DFT results

We ran r²SCAN on HgCd3Sb4As4 (R3m) and found that its V/N is 25.6 A^3/atom.

We ran MACE-MPA-0 (machine-learned potential) on AuBO2 (Fmmm) and found that its V/N is 14.5 A^3/atom.

When Ti2Sr2Ba2Te3Se5 (P1) is calculated with GGA-PBEsol, the V/N is 31.7 A^3/atom.

We ran r²SCAN on HfSnSi2CGe3 (Cm) and found that its minimum optical phonon frequency ω_min at the Γ point (imaginary modes negative) is 48.77 cm⁻¹.

We ran MACE-MPA-0+D3(BJ) (machine-learned potential) on ClF3 (Cmc2_1) (remark: doubtful: it relaxed to a cell whose proportions differ from the given one's by over 8%) and found that its minimum optical phonon frequency ω_min at the Γ point (imaginary modes negative) is 51.41 cm⁻¹.

When HfGeO4 (Cmmm) ((001) plane strained biaxially by +3%, remaining dimensions unchanged) is calculated with HSE06, the calculated E_g is 3.12 eV.

When SnGeS4 (Cmmm) is calculated with LDA, the V/N is 20.9 A^3/atom.

When the sodium magnesium mercury fluoride Na2MgHgF6 (R3) (uniaxial strain ∥ [1-100]: +1%) is calculated with AK13, the calculated E_g is 4.35 eV.

When the silver tantalum niobium sulfide Ag6TaNbS8 (P-4m2) is calculated with GGA-PBEsol, the V/N is 26.3 A^3/atom.

When SrMgZn3 intermetallic (I-4m2) is calculated with PET-MAD-S 1.6 (machine-learned potential), the minimum optical phonon frequency ω_min at the Γ point (imaginary modes negative) is 98.65 cm⁻¹.

When the gallium aluminum arsenide GaAl3As4 (Cm) is calculated with GGA-PBEsol (remark: without LO-TO splitting), the highest-frequency Γ mode without LO–TO splitting is 374 cm⁻¹.

When V2FePd5 (I4/mmm) (on the lattice of Co2FePd5) is calculated with BEEF-vdW, the net magnetic moment μ is 0.47 μB/atom.

We ran GGA-PBEsol on TiCu2Zn intermetallic (F-43m) (remark: without LO-TO splitting) and found that its highest-frequency Γ mode without LO–TO splitting is 282 cm⁻¹.

We ran HSE06 on Ca2Zn3La intermetallic (P4/mmm) and found that its DOS near E_F (about ±0.2 eV) is 0.670 states/eV per atom.

When the lanthanum yttrium oxide LaYO3 (P3m1) (biaxial ε_∥ = -0.75%, (0001) plane) is calculated with r²SCAN, the minimum optical phonon frequency ω_min at the Γ point (imaginary modes negative) is 119.2 cm⁻¹, the direction-averaged lattice contribution to the thermal conductivity at 300 K is 4.970 W m⁻¹ K⁻¹, the κ_lat ⊥ c at 300 K is 4.953 W m⁻¹ K⁻¹, the c-axis κ_lat at 300 K is 5.003 W m⁻¹ K⁻¹ and the orientation-averaged phonon thermal conductivity at 300 K for isotopically pure material is 4.971 W m⁻¹ K⁻¹.

When TiRhAl6 intermetallic (P4/mmm) is calculated with r²SCAN, the V/N is 14.9 A^3/atom.

When Cd2Pb4Se5Te (P-3m1) (biaxial ε_∥ = -0.75%, (0001) plane) is calculated with PET-MAD-S 1.6 (machine-learned potential), the total energy per atom referenced to zero strain is 0.723 meV/atom and the mean in-plane normal stress in the tension-positive convention is -0.539 GPa.

When the sodium manganese antimonide NaMnSb (P4/nmm) (uniaxial strain ∥ [100]: -0.5%) is calculated with r²SCAN, the V/N is 26.3 A^3/atom.

We ran GGA-PBEsol on CdPb2SSe2 (Imm2) and found that its formation energy per atom is -0.51 eV atom⁻¹.

When Ir7In intermetallic (Fm-3m) is calculated with PET-OMat-S (machine-learned potential), the polycrystalline longitudinal sound velocity is 4.985 km/s, the polycrystalline shear wave velocity is 2.797 km/s and the θ_D^el is 375.0 K.

We ran r²SCAN on Cs2GeF2Cl4 (I4/mmm) ((001) plane strained biaxially by +3%, remaining dimensions unchanged) and found that its mean electronic dielectric constant ε_∞ is 2.349, its isotropically averaged refractive index n(λ → ∞) is 1.533 and its birefringence (n_e − n_o) is -0.057.

When the magnesium molybdenum nitride MgMoN2 (P6_3/mmc) is calculated with optB88-vdW, the V/N is 9.8 A^3/atom. Experimentally, it has a volume of 9.68 Å³/atom (298 K, diffraction).

We ran LDA on MoGeSi (C2/m) (remark: doubtful: it includes the strain energy of another functional's geometry) and found that its formation energy per atom is -0.38 eV atom⁻¹.

When Ca2IrZn6 intermetallic (P-3m1) is calculated with HSE06, the V/N is 18.4 A^3/atom.

When Mg2Cu3PtZn6 (Imm2) is calculated with r²SCAN (remark: doubtful), the mixing enthalpy with respect to P6/mmm MgPt2Zn3 and P6/mmm MgCu2Zn3 is -9.459 meV/atom.

When the potassium rubidium bismuth fluoride K2RbBiF6 (R3) (biaxial ε_∥ = +2%, (11-20) plane) is calculated with HSE06, the calculated lowest direct bandgap is 6.268 eV.

We ran r2SCANh+SOC on the zinc tin oxide ZnSnO3 (C2/m) and found that its calculated E_g is 3.01 eV. Experiment gives ZnSnO3 (R-3) an optical gap of 3.7 eV (at an unstated temperature, by optical absorption).

We ran GGA-PBEsol on Mo2AlNi intermetallic (Cmmm) and found that its net magnetic moment μ is 0.04 μB/atom.

We ran HSE06 on GeSiO4 (Cmmm) (under 6 GPa) and found that its calculated lowest direct bandgap is 5.567 eV.

We ran DD-RSH-CAM on TiSiO4 (P6_3mc) and found that its calculated E_g is 8.98 eV.

When wolframite-type NbScO4 (biaxial ε_∥ = +1%, (001) plane) is calculated with GGA-PBEsol, the V/N is 11.6 A^3/atom.

We ran r²SCAN on MoHfS2Te2 (P-6m2) (remark: doubtful: it includes the strain energy of another functional's geometry) and found that its formation energy per atom is -0.95 eV atom⁻¹.